Computed values

LDA gives a (1 1 0)-oriented surface of ScInN2 in P4/mmm (6.9 Å film) a calculated E_gap of 0.00 eV. PBE+D3(BJ) predicts that a neutral P-on-Sb antisite in In3P2Sb in P3m1 (24-atom cell, from the pure elements) has a formation enthalpy of -0.45 eV. GGA-PBEsol predicts that a (1 0 0)-oriented surface of Ti2Co4AgAl in Cmmm (9.1 Å film) has an electron work function of 4.58 eV. PBEsol+D3(BJ) gives a sheet of BiSb3Se2Te4 in Cm (1 layer) an E_vac − E_CBM of 4.37 eV. GGA-PBEsol predicts that the (11-20) surface of GaAl2PAs2 in P3m1 (7.9 Å film) has an E_vac − E_CBM of 4.30 eV. GGA-PBE predicts that gamma-LiAlO2 has an a of 5.221 angstrom, a cell length c of 6.299 angstrom, a ρ of 2.550 g/cm3, a ⟨dNN⟩ of 1.819 angstrom and an average distance d_avg from Al to the 4 nearest atoms of 1.778 angstrom. Experimentally, LiAlO2 (P41212) has a = 5.171, c = 6.284 Å (γ) and a density of 2.55 g/cm³ (γ). r²SCAN+D4 gives a (0 1 0)-oriented surface of monoclinic Ag2Te (8.8 Å film) an ionization potential (IP) of 4.88 eV. HSE06@PBE gives YNbO4 in P2/c a calculated direct band gap of 5.792 eV. When YNbO4 (monoclinic fergusonite, C2/c) is measured, the band gap is 4.55 eV (powder, UV-vis diffuse reflectance). GGA-PBEsol predicts that K5Ba2Sb3 in I4/mmm has a second-order elastic constant C44 of 8.74 GPa and a maximum zone-centre vibrational frequency of the computational cell of 128.8 cm-1. LDA gives a (11-20)-oriented surface of TiAlN2 in P3m1 (7.9 Å film) an electron work function of 3.42 eV. PBE+D3(BJ) predicts that a neutral H interstitial in NbMo2TaS8 in P-6m2 (36-atom cell) has a DOS within ~0.4 eV of EF of 0.282 states/eV per atom. PET-OMat-S (machine-learned potential) predicts that the (100) surface of YScInN3 in C2/m (14.7 Å film) has a surface energy of 2.10 J/m2. GGA-PBEsol gives a 2D form of Al2BN3 an E_vac − E_CBM of 2.10 eV. LDA gives a (10-10)-oriented surface of wurtzite MgO in P6_3mc (8.6 Å film) a calculated direct band gap of 3.029 eV. Measurements on bulk MgO (Fm-3m) find a band gap of 7.83 eV. SevenNet-0 (machine-learned potential) gives HfZrGe2O8 in P2 a Debye temperature derived from elastic moduli of 355.3 K. GGA-PBEsol predicts that a (10-10)-oriented surface of CrFeSb2 in P-3m1 (6.8 Å film) has a net magnetization of 1.09 Bohr magnetons per atom. GGA-PBEsol predicts that a sheet of NbS2 in P63mc (2 layers) has a DOS within ~0.2 eV of EF of 0.583 states/eV per atom. GGA-PBE gives a (0 0 1)-oriented surface of HfTa2Si6 in C222 (6.6 Å film) (remark: doubtful: it includes the strain energy of another functional's geometry) a surface energy of 2.34 J/m2. HSE gives the (11-20) surface of PbSnSTe in R3m (4.3 Å film) an ionization potential (IP) of 5.01 eV. PBE0@PBE gives cubic CdSe in F-43m a calculated E_gap of 2.02 eV. As measured, CdSe (F-43m) has a band gap of 1.7 eV (zincblende, 300 K). GGA-PBE predicts that Pt incorporated on the Cu sublattice in ScCu2 in I4/mmm (1 in 18) has an a of 3.322 angstrom, a cell length c of 8.405 angstrom, a doped-site bond distance d_avg, averaged over the 10 nearest neighbours of 2.764 angstrom and a relative change in volume per atom of 0.877 %. HSE06@PBE predicts that a (0 1 0)-oriented surface of HfZrO4 in Pc (15.2 Å film) has an E_vac − E_CBM of 3.02 eV. SCAN gives a (0 1 0)-oriented surface of PbZnO2 in P2_1/m (16.5 Å film) (remark: doubtful: the cells may differ in a second way, such as a distortion that only some of them made, so their differences needn't come from the stated change) an E_vac − E_CBM of 3.08 eV. GGA-PBE predicts that the (001) surface of CuSe2 in Pa-3 (6.1 Å film) has an electron work function of 5.19 eV. EAM (force field) predicts that a (0 0 1)-oriented surface of body-centered cubic Nb (11.6 Å film) has a surface energy of 2.36 J/m2. In the lab, Nb (Im-3m) shows a mean surface energy of 2.1 J/m² (high temperature, near melting point). MACE-MPA-0 (machine-learned potential) predicts that HfZrO2STe in P21 has a V/N of 16.8 A^3/atom. GGA-PBE gives the (100) surface of Ni2GeSi in Pmn21 (5.0 Å film) (remark: doubtful: it includes the strain energy of another functional's geometry) a surface energy of 1.76 J/m2. GGA-PBEsol gives a neutral N interstitial in Y3Al2InN6 in P31m (36-atom cell) a total magnetization of the cell of 1 μ_B and a highest spin magnetic moment among all atomic sites of 0.306 μ_B. rev-vdW-DF2 gives a neutral Te-on-Nb antisite defect (next to 3 Se and 3 Te) in Nb2W2Se5Te3 in P3m1 (36-atom cell) a DOS within ~0.4 eV of EF of 0.362 states/eV per atom. HSE06@PBE gives a neutral N interstitial in beta-Ge3N4 in P63/m (28-atom cell) a calculated E_LUMO − E_HOMO of 1.982 eV, a total magnetization of the cell of 1 μ_B and a highest spin magnetic moment among all atomic sites of 0.278 μ_B. GGA-PBEsol gives Sr2TiTaO6 in P4/mmm a DOS within ~0.4 eV of EF of 0.199 states/eV per atom. GGA-PBEsol gives a (1 1 0)-oriented surface of η-AuSn4 in Ccce (8.7 Å film) an electron work function of 4.18 eV.